Benchmark for Li2Sr8B20O36(B2O5)(OH)2 (P-1)

Volume: calculated: DFT-r2SCAN 10.37 Å³/atom | experiment: 10.34 Å³/atom (293 K, diffraction)